PtSbSe (P213): calculated and measured properties

Lattice constant a: measured: 6.33 Å | calculated: r2SCAN meta-GGA 6.391 Å; DFT (PBEsol) 6.331 Å